Computed values

compound, symmetry, case, functional, remark, result, measured
VTaNbC3 (vanadium tantalum niobium carbide), P3m1, "substitutional hafnium on the vanadium site (site 1 of 2), 16.7% Hf-doped", HSEsol, -, density of states within about 0.4 eV of the Fermi level 0.310 states/eV per atom, -
Au-Cu-In compound AuCu2In4, C2/m, -, PBEsol, -, elastic Debye temperature 211.8 K, -
Ge2STe, Pmc21, "sheet, 4 layers thick", r²SCAN+rVV10, doubtful, ionization potential 4.08 eV, -
La-Y-Al compound La14YAl, P4/mmm, "neutral aluminum-on-lanthanum antisite defect (site 1 of 5), 32 atoms/cell", HSE06, -, density of states within about 0.4 eV of the Fermi level 1.156 states/eV per atom, -
gallium(I) chloride, C2/m, -, r²SCAN+D4, -, mean electron effective mass 0.55 electron masses, -
KC2N2I, C2/m, "substitutional boron on the carbon site, 1/8 substitution", r²SCAN, -, net spin moment of the cell 1 μB; largest spin moment on one atom 0.234 μB, -
Y5Ir2Sb, I4/mcm, -, PBEsol, -, elastic constant C33 75.75 GPa; elastic constant C44 34.32 GPa; Poisson's ratio (Hill average) 0.340, -
Ti-Ru-Ir-Co compound TiRu2IrCo4, C2/m, "neutral vacant titanium site, pure-element reservoirs, 32-atom supercell", PET-OMat-S (machine-learned potential), -, formation energy 3.35 eV, -
AgGaSe2O8, C2/m, "neutral vacant oxygen site (site 1 of 3), 48 atoms/cell", RS-DDH, -, computed widest gap near the Fermi level 4.343 eV; computed gap between filled and empty levels 4.343 eV, -
strontium yttrate, Cmcm, -, PBEsol, -, shear modulus (Hill average) 61.42 GPa; Young's modulus (Hill average) 158.8 GPa; Poisson's ratio (Hill average) 0.292, "SrY2O4 (CaFe2O4 type, orthorhombic, Pnma): Young's modulus = 162 GPa (ceramic, 298 K, about 99% dense, ultrasonic pulse-echo); SrY2O4 (Pnma): shear modulus = 64 GPa (polycrystal, 99% dense, ultrasonic pulse-echo)"
TiSn2TaSe8 (titanium tin tantalum selenide), C2/m, "neutral tin-on-selenium antisite defect (site 3 of 4), pure-element reservoirs, 24-atom supercell", PET-OMAD-S (machine-learned potential), doubtful: it includes the strain energy of another functional's geometry, formation energy 0.86 eV, -
Sr-Tl compound SrTl3, Pm-3m, "(111) surface plane, 8.4 Å slab", HSE06, -, computed band gap 0.00 eV, -
Ba2SrIn2As4 (barium strontium indium arsenide), P-1, "substitutional germanium on the arsenic site (3-fold site), 1/16 substitution", r²SCAN, -, substitution energy 1.29 eV, -
Au-Ag-In compound AuAgIn, I4mm, "(110) surface plane, 9.0 Å slab", HSE06, -, computed band gap 0.00 eV, -
Mg-Sc-Ru compound Mg3Sc2Ru, P4/mmm, "substitutional lithium on the magnesium site (next to 12 Mg), 1/27 substitution", r²SCAN, -, density of states within about 0.4 eV of the Fermi level 0.426 states/eV per atom, -
(11-20) Ga2Al2P3As surface, P3m1, 9.7 Å slab, PBEsol, -, electron affinity 4.02 eV, -